In experiments on NbSe2 (P63/mmc), the work function is 5.9 eV.
Q: What does LDA give for a nanosheet of hexagonal niobium diselenide (NbSe₂) (space group P6₃/mmc) (4 layers)?
A: The work function is 5.9 eV.

Q: What does r²SCAN give for a (110)-oriented surface of tetragonal RuNiAl₃ (space group I4mm) (6.5 Å film)?
A: The work function is 4.7 eV.

Task: estimate the AM05 result for alpha-ZrSi (space group Pnma).
Answer: density of states within about 0.2 eV of the Fermi level 0.269 states/eV per atom

Task: estimate the r²SCAN result for trigonal Mo₂WO₉ (space group P3̄m1).
Answer: highest zone-centre vibration of the computed cell 1032 cm⁻¹